Calculated properties

When Mo₃InN₅ (space group P31m) is calculated with r2SCAN meta-GGA, the average volume per atom is 11.1 A^3/atom.
When TaThN₃ (space group Pnma) is calculated with B3LYP, the average volume per atom is 13.4 A^3/atom.
When GaNi₃Mn₂ (space group P6₃/mmc) is calculated with r2SCAN meta-GGA, the average volume per atom is 12.5 A^3/atom.
When Mo₄O₁₁ (space group Pc) is calculated with r2SCAN+U, the average volume per atom is 15.1 A^3/atom. In experiments on Mo4O11 (Pna21), the volume is 15.03 Å³/atom (diffraction).